When A15 AlMo3 (Pm-3n) (under biaxial strain of +1.2% in the (001) plane) is calculated with LDA (VWN), the DOS near EF (about ±0.2 eV) is 0.456 states/eV per atom.

We ran r2SCAN on CsCl-type CsI (Pm-3m) (external pressure of 3 GPa) and found that its mean atomic volume is 41.8 A^3/atom. In the lab, CsI (Pm-3m) at ambient pressure shows a volume of 47.62 Å³/atom (diffraction).